First-principles data

SnGeSi6 in P3m1, m/n superlattice, m = 2, n = 2; WC; volume per atom: 22 Å³ per atom
LiCuTa2O6 in R32, 1 + 1 superlattice; DFT-r2SCAN; volume per atom: 11 Å³ per atom
GaSbAl2N2As2 in P3m1, m/n superlattice, m = 1, n = 1; MACE-MPA-0 (machine-learned potential); volume per atom: 19 Å³ per atom
InGaPAs in Pm; DFT (LDA); volume per atom: 24 Å³ per atom
MnP-type palladium monogermanide; MACE-MPA-0 (machine-learned potential); volume per atom: 16 Å³ per atom; vs experiment: volume = 15.75 Å³/atom (diffraction)
TiRuNiAl in P4mm; PET-OMat-S (machine-learned potential); volume per atom: 14 Å³ per atom
Al2AsP in R3m, m/n superlattice, m = 1, n = 1; PBE+D3(BJ); volume per atom: 22 Å³ per atom
TaWMo2As2P2 in Pm, m/n superlattice, m = 1, n = 1; DFT-PBE; volume per atom: 16 Å³ per atom